Ti4MoPt (space group #123) was studied in r2SCAN meta-GGA, where its mean atomic volume equals 16 A^3/atom.
MgHg2ZnTe4 (space group #160) was studied in PET-OMAD-S (machine-learned potential), where its mean atomic volume equals 33 A^3/atom.
Rb2AgInF6 (space group #225) was studied in HSE06 hybrid DFT, where its mean atomic volume equals 18 A^3/atom.
niobium diphosphide (space group #12) (+1.2% uniaxial deformation along [010]) was studied in HISS+SOC, where its mean atomic volume equals 16 A^3/atom.
In the lab, Li2AuGa (F-43m) shows a volume of 14.81 Å³/atom (diffraction). Within GGA-PBEsol, Li2AuGa (space group #216) is found to have a mean atomic volume of 14 A^3/atom.
In the lab, TaB (Cmcm) shows a volume of 11.21 Å³/atom (diffraction). CrB-type tantalum monoboride was studied in r2SCAN-L, where its mean atomic volume equals 11 A^3/atom.
Sr2LuPO6 (space group #225) (Fm-3m starting geometry) was studied in PET-OMat-S+D3(BJ) (machine-learned potential), where its mean atomic volume equals 12 A^3/atom.
LuSbCl6 (space group #5) was studied in r2SCAN+D3(BJ), where its mean atomic volume equals 29 A^3/atom.